PBEsol run on Ga2Si2O7 (space group C2/m), -1.2% uniaxial strain along [001] finished: atomic volume = 10 Å3/atom
r2SCAN+rVV10 run on C14H12N2O4 (space group P-1, no. 2), -1.6% biaxial strain in the (001) plane finished: atomic volume = 9 Å3/atom; vs measured: unstrained C14H12N2O4 (P-1): volume 9.58 Å³/atom (150 K, diffraction)